Computed values

Within r2SCAN meta-GGA, the (110) surface of Mg2Pd2In3 (space group C2/m) (7.8 Å film) (remark: doubtful: the cells may differ in a second way, such as a distortion that only some of them made, so their differences needn't come from the stated change) is found to have a WF of 3.79 eV. Within SevenNet-l3i5 (machine-learned potential), a neutral Rh-on-Cu antisite in LaRh2Cu4 (space group I4/mmm) (28-atom cell, from the pure elements) is found to have a formation energy E_f of -0.16 eV. Cu at the Li position in Sn4IrLi (space group Fmmm) (1-in-4 replacement) was studied in SOGGA (remark: doubtful: it includes the strain energy of another functional's geometry), where its energy of substitution equals 1.11 eV. BaGa2O4 (space group Fd-3m) was studied in PBEsol+D3, where its harmonic mean of the directional hole effective masses equals 1.803 m0. the CuMoTiHf (110) surface (space group P4mm) (9.1-Å-thick slab) was studied in r2SCAN+SOC, where its surface energy γ equals 2.11 J m-2. Within HISS, the AgScSrSSe2 (110) surface (space group Cmcm) (11.5-Å-thick slab) is found to have an ionization energy of 5.64 eV. Within HSE03, the TaTi2Si6 (001) surface (space group C222) (13.1-Å-thick slab) is found to have a calculated band-gap energy of 0.00 eV. Within DFT (PBEsol), In4Pd4Mg5 (space group P-1) is found to have a N(E) within ~0.4 eV of E_F of 0.277 states/eV per atom. A neutral P vacancy in Pt7CaSb2P2 (space group I4/mmm) (24-atom cell, chemical potentials of the pure elements) was studied in r2SCAN+SOC (remark: doubtful: it includes the strain energy of another functional's geometry), where its formation energy E_f equals 3.12 eV. Within r2SCAN-L, Sb substituting for Co in Co2AlSi2 (space group P-3m1) (1 in 12) (remark: doubtful: it includes the strain energy of another functional's geometry) is found to have an energy of substitution of 5.18 eV. Within DFT (PBEsol), a neutral Cu-on-La antisite (20-fold site) in La3Ir7Cu2 (space group C2/m) (36-atom cell, from the pure elements) is found to have a formation energy E_f of 5.25 eV. Within GW (G₀W₀@PBEsol), Zn2CdS2Se (space group R3m) is found to have a calculated band-gap energy of 1.64 eV. The (11-20) surface of Y2C (space group P-3m1) (7.1 Å film) was studied in r2SCAN meta-GGA, where its WF equals 2.78 eV. Measurements on Y2C (R-3m) find a work function of 2.9 eV (polycrystal, photoelectron spectroscopy). Within PBEsol+DMFT, VTa2N3 (space group P-6m2) is found to have a largest persistent d-electron local moment in the paramagnet of 0.053 Bohr magnetons and a largest instantaneous d-electron local moment of 1.684 Bohr magnetons. the MoTa3 (100) surface (space group P4/nmm) (9.7-Å-thick slab) was studied in MACE-MPA-0 (machine-learned potential), where its surface energy γ equals 2.90 J m-2. Within DFT (PBEsol), Au3AgY6La2 (space group I4mm) is found to have a polycrystalline shear wave velocity of 1.854 km s⁻¹ and an elastic-constant Debye temperature T_D of 207.6 K.